{"formula": "HfSn3S6Se2", "sg": "C2/m", "xc": "PET-OMat-S (machine-learned potential)", "remark": "without LO-TO splitting", "highest optical phonon frequency at Γ [cm-1]": 297}
{"formula": "D019 WIr3", "xc": "r2SCAN+SOC", "cell volume per atom [Å³ per atom]": 14.4, "experiment": "volume 14.35 Å³/atom (diffraction)"}